Calculated properties

formula  symmetry  theory  atomic volume [A^3/atom]  experiment
HoAu2  I4/mmm  SCAN  20  volume 20.15 Å³/atom (diffraction)